First-principles data

A (0 0 1)-oriented surface of Nb2MnSi6 in #21 (t_film = 6.5 Å) was studied in PBE, where its WF equals 3.82 eV.
Within PBEsol, a (0 0 1)-oriented surface of NbPdSi in #62 (t_film = 3.7 Å) is found to have a WF of 4.28 eV.
A (0 1 0)-oriented surface of Pd7Se2 in #14 (t_film = 5.3 Å) was studied in PBEsol, where its WF equals 4.76 eV.
A Li atom occupying a Mn lattice site in a sheet of manganese(II) bromide (25% Li doping) was studied in r2SCAN, where its WF equals 6.53 eV.
Within WC, a (1 1 0)-oriented surface of RuNiAl2 in #123 (t_film = 10.5 Å) is found to have a WF of 4.87 eV.
Within r2SCAN, a (001) film of ruthenium (thickness ≈ 9 Å) is found to have a WF of 4.84 eV.
A (0 0 1)-oriented surface of PdSeS in #14 (t_film = 8.5 Å) was studied in RPBE, where its WF equals 4.66 eV.
A (001) film of titanium carbide (thickness ≈ 9 Å) was studied in WC, where its WF equals 4.37 eV.
Within PW91, a (1 1 0)-oriented surface of HfZrZn2 in #99 (t_film = 8.7 Å) is found to have a WF of 3.86 eV.
A (1 0 0)-oriented surface of Ni2AlBi in #31 (t_film = 3.9 Å) was studied in PBE, where its WF equals 4.08 eV.
A (1 0 1)-oriented surface of NiRu in #123 (t_film = 12.7 Å) was studied in AM05, where its WF equals 4.97 eV.
A (0 0 1)-oriented surface of cobalt in #227 (t_film = 4.3 Å) was studied in PBE, where its WF equals 4.25 eV. In the lab, Co (P63/mmc) shows a work function of 5 eV (UPS).